Calculated properties

| crystal | space group | system | functional | remark | result | observed |
|---|---|---|---|---|---|---|
| B4 magnesium sulphide | - | - | BLYP+U | - | volume 24 Å³/atom | MgS (Fm-3m): volume 17.61 Å³/atom (diffraction) |
| SnPbO2 | No. 6 | 1 + 1 superlattice | r2SCAN+rVV10 | - | electron effective mass 0.31 m_e | - |
| BeMgCdSSe2 | Pmn21 | 2 + 2 superlattice | GGA-PBEsol | - | electron effective mass 0.19 m_e | - |
| TaV5 | No. 164 | - | DFT-LDA | doubtful: it includes the strain energy of another functional's geometry | formation energy 0.1 eV/atom | - |
| PuIr3B2 | No. 191 | - | PET-OMat-S (machine-learned potential) | - | volume 14 Å³/atom | - |
| Hf3Zr3GeBi2 | No. 143 | 2 + 2 superlattice | PET-MAD-S 1.6 (machine-learned potential) | - | formation energy -0.4 eV/atom | - |
| Ti2AgAu | No. 10 | 2 + 2 superlattice | v2-sregTM | - | magnetic moment 0.5 μB/atom | - |
| Fe3Co4Cu | No. 123 | - | DFT-LDA | - | magnetic moment 1.7 μB/atom | - |